TaCrTe4 in P2/m, ferromagnetic order
functional: LDA
remark: doubtful: it includes the strain energy of another functional's geometry
heat of formation: -0.07 eV/atom

BiNaTe2 in Fdd2
functional: LAK
remark: doubtful: it includes the strain energy of another functional's geometry
energy difference ΔE with respect to the P4/mmm phase: -118.2 meV per atom

PbSnSeTe in P4/mmm, -1.5% uniaxial strain along [100]
functional: PBE
calculated energy gap: 0.00 eV

Ga2SbAs in P-4m2, (100) biaxial strain, ε = -3%
functional: LDA
strain energy E_s: 20.12 meV per atom
average in-plane stress (σ_xx + σ_yy)/2 (tensile > 0): -4.255 GPa

ScTiH4 in R-3m
functional: LDA
density of states within about 0.2 eV of the Fermi energy: 0.339 states/eV per atom

rock-salt CaSe in Fm-3m
functional: PBEsol
lattice parameter a: 5.876 angstrom
D_calc: 3.898 g/cm^3
mean distance to the closest neighbouring atom: 2.938 angstrom
minimum distance from Ca to its nearest neighbors: 2.938 angstrom
distance from calcium to the furthest atom in its first coordination sphere: 2.938 angstrom
measured: a = 5.91 Å (host lattice for dilute Eu2+ doping), density 3.8 g/cm³

Al2GaPAs2 in Cm
functional: PBEsol
remark: doubtful
m_e*: 0.32 m₀

rutile GeO2 in P42/mnm, +0.8% biaxial strain in the (001) plane
functional: r²SCAN
strain energy E_s: 1.445 meV per atom
average in-plane stress (σ_xx + σ_yy)/2 (tensile > 0): 3.066 GPa

CuZr in Pm-3m, -2% biaxial strain in the (111) plane
functional: PBE
remark: doubtful: the average over energy may be far from the value at the Fermi level itself, and can even change the other way
density of states within about 0.2 eV of the Fermi energy: 1.350 states/eV per atom

SnCsBrCl2 perovskite in P4/mmm
functional: PBEsol
calculated direct band gap: 0.574 eV
measured: SnCsBrCl2 (alloy, Pm-3m): band gap 2.42 eV (diffuse reflectance)

SeI in Aea2
functional: LDA
calculated direct band gap: 1.257 eV

L12 ScGa3 in Pm-3m
functional: AM05
density of states within about 0.2 eV of the Fermi energy: 0.432 states/eV per atom
G_VRH: 46.95 GPa
Hill Young's modulus E_H: 118.6 GPa
elastic modulus C11: 149.9 GPa
elastic modulus C12: 50.06 GPa
elastic modulus C44: 45.06 GPa

CoPdNi2Ge4 in Pm
functional: PBEsol
average volume per atom: 13.7 Å^3/atom

alpha-Ti in P63/mmc, +1% biaxial strain in the (0001) plane
functional: r²SCAN
average volume per atom: 17.5 Å^3/atom
measured: unstrained Ti (P63/mmc): volume 17.66 Å³/atom (diffraction)

beta-Sn in I41/amd
functional: PBE
average volume per atom: 28.4 Å^3/atom
measured: volume 27.06 Å³/atom (298 K, diffraction)

HfTi2CN2 in Imm2, uniaxial strain ε = -1% along [100]
functional: PBEsol
lattice parameter a: 3.049 angstrom
length of lattice vector b: 4.340 angstrom
cell parameter along the c axis: 9.276 angstrom
D_calc: 8.502 g/cm^3
mean distance to the closest neighbouring atom: 2.129 angstrom
minimum distance from Hf to its nearest neighbors: 2.170 angstrom

ZnCdS2 in R3m, lattice parameters set to CdZnSe2 values
functional: PBEsol
calculated energy gap: 0.92 eV

CrSi2 (chromium disilicide) in Fm-3m
functional: PET-OMat-S (machine-learned potential)
heat of formation: 0.17 eV/atom
measured: CrSi2 (P6222): formation enthalpy -80 kJ/mol (298 K)

RuSnSr2O6 in I4/m
functional: PBE
spin polarisation near the Fermi level: -99.66 %
maximum local spin moment: 1.412 μB

HfRh3 in Pm-3m
functional: WC
density of states within about 0.2 eV of the Fermi energy: 0.923 states/eV per atom
mean magnitude of the group velocity on the Fermi surface: 4.137 10⁵ m/s

Nb2HfN3 in P4/mmm
functional: AM05
density of states within about 0.4 eV of the Fermi energy: 0.435 states/eV per atom

ScIn3O6 in R3, +3% biaxial strain in the (0001) plane, other dimensions held
functional: PET-OMat-S (machine-learned potential)
strain energy E_s: 27.03 meV per atom
average in-plane stress (σ_xx + σ_yy)/2 (tensile > 0): 10.36 GPa

BiAgSeTe in R3m
functional: revPBE+D3(BJ)
calculated energy gap: 0.59 eV

A15 Ta3Si in Pm-3n
functional: PBE
average volume per atom: 16.8 Å^3/atom

Mo6SbS8 in R-3, (0001) biaxial strain, ε = +3%
functional: LDA
density of states within about 0.4 eV of the Fermi energy: 0.464 states/eV per atom
strain energy E_s: 14.73 meV per atom
average in-plane stress (σ_xx + σ_yy)/2 (tensile > 0): 4.166 GPa

Au2PtAg in P-6m2
functional: LDA (VWN)
density of states within about 0.2 eV of the Fermi energy: 0.342 states/eV per atom

bcc chromium
functional: PBE
density of states within about 0.2 eV of the Fermi energy: 0.705 states/eV per atom
mean magnitude of the group velocity on the Fermi surface: 5.142 10⁵ m/s
G_VRH: 126.3 GPa
Hill Young's modulus E_H: 326.1 GPa
elastic modulus C11: 490.9 GPa
elastic modulus C12: 144.8 GPa
measured: shear modulus 115.2 GPa (polycrystal, 293 K), Young's modulus 289 GPa (293 K), C11 346 GPa (single crystal), C12 67.8 GPa (bcc, single crystal, 298 K, adiabatic)

Al5InN6 in P3m1
functional: SCAN
average volume per atom: 11.2 Å^3/atom

Pd2TeSeS2, ultrathin sheet
functional: PBE0@PBE
calculated direct band gap: 3.026 eV

Al4InSb5 in R3m, at 1 GPa
functional: vdW-DF2
hole effective mass (harmonic mean over directions): 0.167 m₀

SnSSe, ultrathin sheet, ε_biax = +2% in plane
functional: PBEsol
VBM depth below vacuum: 6.31 eV

CsRbSnF6 in P3m1, on the lattice of CsRbTiF6
functional: PBE0
calculated direct band gap: 8.585 eV